First-principles data

monoclinic YAgSe₂ in C2/m, #12 | PET-MAD-S 1.6 (machine-learned potential) | average volume per atom: 26.3 A^3/atom
tetragonal Pd₅Cu₃ in P4/mmm, #123 | LDA | density of states N(E) averaged over approximately EF ± 0.2 eV: 1.142 states/eV per atom
orthorhombic PdSn₃ in Cmce, #64, +1% (001) biaxial strain | SevenNet-0 (machine-learned potential) | average volume per atom: 24.0 A^3/atom; vs measured: unstrained PdSn3 (Cmce): volume 22.60 Å³/atom (diffraction)
CaFe2Si2 in I4/mmm, at 2 GPa | MACE-MPA-0 (machine-learned potential) | average volume per atom: 15.1 A^3/atom
monoclinic Hf₂Zr₂Se₇Te in Pm, #6 | vdW-DF (remark: doubtful: it includes the strain energy of another functional's geometry) | heat of formation: -1.35 eV atom⁻¹
CoSi in C2/m | PET-OMAD-S (machine-learned potential) | Hill shear modulus: 104.7 GPa | Young's modulus E in the Hill approximation: 268.2 GPa | ν_VRH: 0.282 | polycrystalline longitudinal elastic wave velocity vl: 7.381 km s⁻¹ | vt (polycrystal): 4.070 km s⁻¹ | Debye temperature ΘD from the average sound velocity: 599.4 K; vs measured: CoSi (P213): Debye temperature 625 K (single crystal, from elastic constants, from measured low-temperature elastic constants)
SbBS in R-3m | r2SCAN | density of states N(E) averaged over approximately EF ± 0.2 eV: 0.131 states/eV per atom
hexagonal UAgAl in P6₃/mmc, #194 | SevenNet-l3i5 (machine-learned potential) | average volume per atom: 19.9 A^3/atom
cubic CrMn₂Pt in Fm3̄m, #225 | r2SCAN (remark: doubtful) | magnetic moment per atom: 3.05 μB per atom
HfSiO4 in Cmmm, +2.4% biaxial strain in the (010) plane | MACE-MPA-0 (machine-learned potential) | average volume per atom: 10.6 A^3/atom; vs measured: unstrained HfSiO4 (I41/amd): volume 10.73 Å³/atom (diffraction)
tetragonal U₂RuGa₈ in P4/mmm, #123, uniaxial strain ε = +0.8% along [001] | PBEsol (remark: not the ground state; doubtful) | largest atomic spin magnetic moment: 1.551 μ_B
monoclinic In₂Te₂ClBr in Cm, #8 | r2SCAN+D3(BJ) | heat of formation: -0.80 eV atom⁻¹
hexagonal ZnSnSSe in P6₃mc, #186, -1% (0001) biaxial strain | r2SCAN+rVV10 | lattice constant a: 3.886 Å | c lattice constant: 15.80 Å | D_calc: 4.743 g/cm^3 | mean nearest-neighbour distance: 2.479 Å | d_min(Sn–first shell): 2.608 Å | longest Sn bond length in the first coordination shell: 2.782 Å
orthorhombic silver(I) dicyanamide in Pnma, #62, external pressure of 6 GPa | PBEsol | mh* (harmonic average over directions): 1.619 m0
hexagonal CoNiPd₂ in P6̄m2, #187 | r2SCAN+rVV10 | magnetic moment per atom: 0.84 μB per atom
cubic PoSe₃ in Im3̄m, #229, +2.25% (001) biaxial strain | PET-MAD-S 1.6 (machine-learned potential) | average volume per atom: 26.8 A^3/atom
orthorhombic AuZnGa₂ in Cmcm, #63 | PET-OMat-S (machine-learned potential) | average volume per atom: 18.4 A^3/atom
trigonal Ta₂MoSi₂C₅ in P3m1, #156, P3m1 ordering, 0% unlike pairs | PET-OMAD-S (machine-learned potential) | average volume per atom: 12.2 A^3/atom
tetragonal Fe₂CoB₂ in P4/mbm, #127 | PBEsol | average volume per atom: 8.3 A^3/atom
tetragonal SRO327 in I4/mmm, #139, [110]–[001] shear strain: +3.6% | PBEsol+DMFT | largest long-lived d-shell local moment in the paramagnetic state: 1.203 μ_B | largest instantaneous d-shell magnetic moment: 1.836 μ_B | quasi-particle mass in units of the bare band mass: 2.617
monoclinic Ca₃RhCu in P2₁/m, #11, +1.6% equibiaxial strain in (100), other strain components zero | r2SCAN | elastic strain energy: 3.607 meV atom⁻¹ | mean in-plane stress (negative in compression): 1.552 GPa
orthorhombic Fe₂CoPt₂Ni₃ in Pmmm, #47, external pressure of 16 GPa | PBEsol | magnetic moment per atom: 1.26 μB per atom
monoclinic ZrTi₃O₈ in Pm, #6, uniaxial strain ε = -2.4% along [010] | HSE06 | calculated band gap: 4.27 eV
VNi2Zn3 in P4/mmm | PBEsol | K0: 168 GPa